{"compound": "CrB-type SiY", "method": "r2SCAN+rVV10", "cell volume per atom [A^3/atom]": 21.6}
{"compound": "Cl4GdLi", "space_group": "I41/a, no. 88", "system": "temperature: 300", "method": "HSE", "Γ_4ph/Γ_total of heat-carrying modes (300 K, BTE, HSE06) [%]": 9.4, "phonon MFP at 50% of cumulative κL at room temperature from the HSE06 Boltzmann transport equation [nm]": 21.5}
{"compound": "chalcopyrite AlLiTe2", "method": "r²SCAN", "cell volume per atom [A^3/atom]": 30.2}
{"compound": "(021) B4Ca2NiRh4 surface", "space_group": "Fmmm, no. 69", "system": "nonmagnetic calculation", "method": "r²SCAN", "surface energy σ [J m⁻²]": 1.92}
{"compound": "(001) C2N3Zr8 surface", "space_group": "C2/m, no. 12", "method": "r²SCAN", "surface energy σ [J m⁻²]": 2.21}
{"compound": "Ga3NiZr2", "space_group": "R-3m, no. 166", "method": "r²SCAN", "net magnetic moment μ [μB per atom]": 0.00}
{"compound": "CsCuS3", "space_group": "C2/c, no. 15", "method": "Boltzmann equation in r2SCAN+rVV10", "mode-averaged phonon linewidth normalized by frequency at room temperature in r2SCAN with van der Waals corrections [%]": 8.2}
{"compound": "AsCdP", "space_group": "Pna21, no. 33", "method": "HSEsol", "ΔEf [eV per atom]": -0.13}
{"compound": "Cs2FN2", "space_group": "C2/m, no. 12", "method": "r²SCAN", "highest magnetic moment on any atom [Bohr magnetons]": 0.11, "μ0M [T]": 0.00}
{"compound": "(0001) skutterudite Ir2Se3Sn3 surface", "space_group": "R-3, no. 148", "method": "r²SCAN", "E_vac − E_VBM [eV]": 5.44}
{"compound": "AuBaZn", "space_group": "P63/mmc, no. 194", "method": "r²SCAN", "ωp (E ∥ a) [eV]": 4.97, "plasma energy along the b direction [eV]": 4.97, "c-axis plasma energy ħω_p [eV]": 4.45}
{"compound": "HfO6V2", "space_group": "C2/m, no. 12", "method": "r2SCANh", "ΔEf [eV per atom]": -3.03}
{"compound": "NiPdF6", "space_group": "R-3", "method": "r2SCAN+U", "remark": "without scattering by spins", "lattice thermal conductivity along the a axis at room temperature from the Boltzmann transport equation with r2SCAN+U [W/(m·K)]": 11.11, "b-axis lattice thermal conductivity κl at room temperature from Boltzmann transport theory at the r²SCAN+U level [W/(m·K)]": 11.11, "c-axis lattice thermal conductivity at room temperature from the Boltzmann transport equation with r2SCAN+U [W/(m·K)]": 15.81, "maximum directional κL at room temperature from the r2SCAN+U phonon Boltzmann transport equation [W/(m·K)]": 15.81, "average κL at room temperature without isotope scattering (r2SCAN+U, phonon BTE) [W/(m·K)]": 12.78}
{"compound": "zinc-blende SZn", "method": "r2SCAN+rVV10", "ΔEf [eV per atom]": -0.98, "lab value": "formation enthalpy = -205.98 kJ/mol (298 K, more stable of two crystalline forms)"}
{"compound": "orthorhombic AlGdO3", "method": "r²SCAN", "incompressibility [GPa]": 203, "lab value": "bulk modulus = 203 GPa"}
{"compound": "L12 CoPt3", "method": "r2SCAN+rVV10", "volumetric mass density [g/cc]": 18.66, "energy above the lowest-energy combination of other phases [meV atom⁻¹]": -2, "E_coh [eV per atom]": 5.97, "density of states at the Fermi level [per eV per atom]": 0.79}
{"compound": "AuRb3Si4", "space_group": "Pmmn, no. 59", "method": "r²SCAN", "calculated VBM–CBM gap [eV]": 1.02}
{"compound": "SmCo2B2", "space_group": "I4/mmm", "method": "r2SCAN+rVV10", "remark": "4f moments left out", "net magnetic moment μ [μB per atom]": 0.00}
{"compound": "Cd3BeTe4", "space_group": "P-43m", "method": "strained cells' levels (r2SCAN, without spin-orbit coupling)", "hole deformation potential [eV]": 1.6}
{"compound": "FeO3Tb", "space_group": "R-3, no. 148", "method": "r2SCAN+U", "remark": "4f moments left out", "net magnetic moment μ [μB per atom]": 0.00}
{"compound": "BeSe4Zn3", "space_group": "R3m, no. 160", "method": "r²SCAN", "cell volume per atom [A^3/atom]": 21.4}
{"compound": "As4GeSr4", "space_group": "P-43n, no. 218", "method": "r2SCAN+rVV10", "incompressibility [GPa]": 48}
{"compound": "Zn2SnO4", "space_group": "P4122", "system": "temperature: 600, carriers: holes, doping: 19", "method": "strained cells' stresses (r2SCAN+rVV10)", "P-wave modulus M as provided to AMSET [GPa]": 255}
{"compound": "AuTe4Y5", "space_group": "I4/m, no. 87", "method": "HSE", "volumetric mass density [g/cc]": 6.66, "energy above the lowest-energy combination of other phases [meV atom⁻¹]": 22}
{"compound": "orthorhombic As2BaZn2", "method": "HSE", "cell volume per atom [A^3/atom]": 23.4, "lab value": "volume = 23.19 Å³/atom (diffraction)"}
{"compound": "CrFe11Si4", "space_group": "R-3m, no. 166", "method": "r²SCAN", "net magnetic moment μ [μB per atom]": 0.00}
{"compound": "(11-20) Ag3In2 surface", "space_group": "P-3m1, no. 164", "method": "r²SCAN", "surface energy σ [J m⁻²]": 0.78}
{"compound": "O7W2Y2", "space_group": "C2/m, no. 12", "method": "Meep, on r2SCAN+U with the gap of HSE06", "wire grid polarizer contrast ratio at 365 nm [dB]": 1.1, "pass-axis transmittance of the wire grid at 365 nm [%]": 94}
{"compound": "AgZnInSe3", "space_group": "Cm", "method": "r2SCAN's bands fitted to HSE06's (with spin-orbit coupling)", "input bandgap (HSE06+SOC) [eV]": 0.93}
{"compound": "Ba2AgScO4", "space_group": "P4/mmm", "method": "AMSET without the carriers' screening of phonons (r2SCAN's bands fitted to HSE06's, with spin-orbit coupling)", "fraction of electron scattering due to polar phonons in the pure crystal at 900 K [%]": 98, "n-type power factor anisotropy at 900 K (AMSET, best-axis peak over worst-axis value at the same doping)": 3.6, "peak n-type thermoelectric power factor S²σ at 900 K along the most favorable axis, from AMSET [μW/(cm K²)]": 4.6, "σ (AMSET, ne = 10¹⁹ cm⁻³, T = 900 K) [S/cm]": 2, "AMSET-calculated mobility at 900 K for an electron concentration of 10¹⁹ cm⁻³ [cm²/(V s)]": 1}
{"compound": "cubic SrTiO3", "space_group": "Pm-3m", "method": "HSE", "optical permittivity ε_opt": 5.07, "frequency of the lowest Γ-point optical mode [cm⁻¹]": -107, "maximum zone-center phonon frequency with LO-TO splitting [cm⁻¹]": 782, "lab value": "electronic permittivity = 6.2 (square of refractive index)"}
{"compound": "ScTi4N5", "space_group": "Immm", "method": "r²SCAN", "shear modulus G [GPa]": 195, "Young's modulus [GPa]": 473}